First-principles data

Calculations on rock-salt TiC in Fm-3m with PET-OMAD-S (machine-learned potential) (remark: without LO-TO splitting) yield a maximum zone-center phonon frequency (no LO-TO splitting) of 519 cm^-1.
Calculations on trigonal ZrSiC2 in P3m1 with GGA-PBEsol (remark: without LO-TO splitting) yield a maximum zone-center phonon frequency (no LO-TO splitting) of 807 cm^-1.
With DFT-LDA, we obtain for ZB InP (under biaxial strain of +2% in the (001) plane) (remark: without LO-TO splitting) a maximum zone-center phonon frequency (no LO-TO splitting) of 301 cm^-1. When unstrained InP (zinc blende (B3), F-43m) is measured, the highest zone-centre phonon is 306.9 cm⁻¹ (confocal micro-Raman).
With GGA-PBEsol, we obtain for rhombohedral MgHgS2 in R3m (under biaxial strain of -3% in the (0001) plane) (remark: without LO-TO splitting) a maximum zone-center phonon frequency (no LO-TO splitting) of 349 cm^-1.
Calculations on rhombohedral CaAl2ZrO6 in R32 with MACE-MPA-0+D3(BJ) (machine-learned potential) (remark: without LO-TO splitting) yield a maximum zone-center phonon frequency (no LO-TO splitting) of 792 cm^-1.
Calculations on orthorhombic Li3Ag3Sn2 in Pmm2 with SevenNet-0 (machine-learned potential) (remark: without LO-TO splitting) yield a maximum zone-center phonon frequency (no LO-TO splitting) of 298 cm^-1.
With MS2, we obtain for rock-salt InN (remark: without LO-TO splitting) a maximum zone-center phonon frequency (no LO-TO splitting) of 269 cm^-1. In experiments on InN (F-43m), the highest zone-centre phonon is 457 cm⁻¹ (film, Raman scattering).
Calculations on CuPt-ordered In2PAs (under biaxial strain of +2% in the (0001) plane) with GGA-PBE (remark: without LO-TO splitting) yield a maximum zone-center phonon frequency (no LO-TO splitting) of 284 cm^-1.
With vdW-DF-C09, we obtain for orthorhombic In2GaPAs2 in Imm2 (under biaxial strain of +1.5% in the (100) plane) (remark: without LO-TO splitting) a maximum zone-center phonon frequency (no LO-TO splitting) of 310 cm^-1.
With PET-MAD-S 1.6 (machine-learned potential), we obtain for orthorhombic Li2AgSb in Cmcm (under biaxial strain of +0.8% in the (001) plane) (remark: without LO-TO splitting) a maximum zone-center phonon frequency (no LO-TO splitting) of 337 cm^-1.
With GGA-PBEsol, we obtain for cubic TiSnO4 in F-43m (remark: without LO-TO splitting) a maximum zone-center phonon frequency (no LO-TO splitting) of 964 cm^-1.
Calculations on trigonal Te with PBE+D3 (remark: without LO-TO splitting) yield a maximum zone-center phonon frequency (no LO-TO splitting) of 126 cm^-1. Measurements on Te (P3121) find a highest zone-centre phonon of 144 cm⁻¹ (crystalline tellurium (helical chains), Raman spectroscopy).